Formula; Space group; observed; Method; Remark; Result
delta2-molybdenum mononitride; -; -; PBE; -; electronic density of states near the Fermi level (within about 0.2 eV) 0.465 states/eV per atom
PdS2; P-3m1; -; PBEsol; doubtful: it includes the strain energy of another functional's geometry; energy per atom referenced to the Pbca structure 6.42 meV per atom
rock-salt aluminum nitride; -; AlN (F-43m): highest zone-centre phonon = 646 cm⁻¹ (film, infrared spectroscopic ellipsometry); PBE+D3; without LO-TO splitting; maximum zone-center phonon frequency (no LO-TO splitting) 463 1/cm
Pd2Ag3Cu2Ga; Pmmm; -; PET-OMat-S (machine-learned potential); -; bulk modulus B0 119 GPa
Hf2Zr3In; P-6m2; -; PBEsol; -; electronic density of states near the Fermi level (within about 0.2 eV) 0.876 states/eV per atom
BiSbSeTe2; R3m; -; PET-MAD-S 1.6+D3(BJ) (machine-learned potential); -; lowest ω_opt(Γ) (< 0 if imaginary) 40.17 1/cm
zinc metagermanate ilmenite; -; -; PBE; -; hole effective mass (harmonic mean over directions) 2.598 mₑ
Y6InC2Pb; P4/mmm; -; PET-OMAD-S (machine-learned potential); -; bulk modulus B0 78 GPa